Calculated properties

| crystal | space group | case | experiment | theory | remark | net magnetization [Bohr magnetons per atom] |
|---|---|---|---|---|---|---|
| trigonal intermetallic Co2NiAl3 | P3m1 | (11-20) slab, 4.0 Å film | - | HSE06 | - | 0.53 |
| tetragonal intermetallic Pt4Ni4Ga | I4/mmm | (110) slab, 11.1 Å film | - | r2SCAN | - | 0.45 |
| NpAs | Fm-3m | (001) surface, 5.7 Å film | - | optPBE-vdW | - | 1.99 |
| monoclinic yttrium cobalt sulfide Y2CoS | P21/m | - | - | r2SCAN | - | 0.19 |
| PbFe2SnO6 | Pmn21 | - | - | MS-B86bl | not the ground state | 0.74 |
| orthorhombic strontium iron platinum oxide Sr4FePtO8 | Cmmm | - | - | HSE06 | - | 0.29 |
| orthorhombic intermetallic Fe4CoNiSn6 | Immm | - | - | BLYP | - | 0.37 |
| triclinic CuS2C2O6F6 | P-1 | two-dimensional structure, 2 layers | - | HISS | - | 0.06 |
| LiFePb2O6 | C2/c | (001) surface, 8.5 Å film | - | PBEsol | not the ground state | 0.29 |
| orthorhombic lanthanum ruthenium iron silicide La2RuFeSi4 | Amm2 | (010) slab, 6.3 Å film | - | HSE06 | - | 0.27 |
| Fe3PtAl4 | P4/mmm | - | - | PBEsol | - | 0.14 |
| AgFeO2 | C2/c | - | - | HSE06 | doubtful: the run may have ended in a false, metastable or unconverged electronic or spin state | 0.25 |
| FePt4Ni3 | I4/mmm | - | - | HSE06 | - | 1.05 |
| orthorhombic intermetallic Ni7LiCu4 | Pmm2 | - | - | r2SCAN | - | 0.31 |
| intermetallic NiCu2Al2 | - | slab model of the (0001) surface, about 10 Å thick (on the ordered crystal's own axes), with Mg for the outermost Al | - | r2SCAN | - | 0.03 |
| intermetallic MgMnRhPt | - | slab model of the (110) surface, about 9 Å thick, with Zn for the outermost Mg | - | HISS | - | 1.28 |
| rhombohedral intermetallic Co2Pd2Ni | R3m | (11-20) slab, 7.8 Å film | - | PBEsol | - | 0.99 |
| GdF3 | Pnma | (010) surface, 3.5 Å film | - | PBEsol | - | 1.75 |
| monoclinic cesium iridium oxide Cs4IrO4 | C2/m | (010) slab, 13.3 Å film | - | HSEsol | - | 0.33 |
| orthorhombic VBaS3 | - | (110) slab, 23.0 Å film | - | PBEsol | - | 0.10 |
| CaMnRhP2 | I-4m2 | (100) surface, 3.9 Å film | - | PBEsol | - | 0.74 |
| tetragonal intermetallic Ti2CrRh | P4/mmm | (110) slab, 8.5 Å film | - | LDA | - | 0.22 |
| orthorhombic ErSeO3Cl | Pnma | (010) slab, 10.4 Å film | - | HSEsol | - | 0.50 |
| trigonal intermetallic Ir2CoAl | P3m1 | - | - | LDA | - | 0.14 |
| triclinic NiCO5 | P1 | two-dimensional structure, 2 layers | - | LDA+U | doubtful: the run may have ended in a false, metastable or unconverged electronic or spin state | 0.29 |
| orthorhombic iron cobalt silicide FeCo2Si2 | Pmma | - | - | PBEsol | - | 0.44 |
| TiVO4 | - | (010) film, about 8 Å thick ({100} on the underlying tetragonal axes), with Se for the outermost O | - | HSE03 | - | 0.17 |
| tetragonal europium iron silicide EuFe2Si2 | I4/mmm | - | - | r2SCAN | - | 1.64 |
| tetragonal intermetallic CoPt3 | P4/mmm | - | Co0.25Pt0.75 (Pm-3m): saturation moment per atom = 0.61 μB | r2SCAN | - | 0.80 |
| monoclinic H2V2O5 | C2/m | (100) slab, 6.0 Å film | - | HSE06 | - | 0.22 |
| monoclinic intermetallic FeCu2Co2Pt4 | Cm | - | - | GAM | - | 0.94 |
| CoPtCu4 | P-3m1 | (10-10) surface, 6.7 Å film | - | HSE12s | - | 0.34 |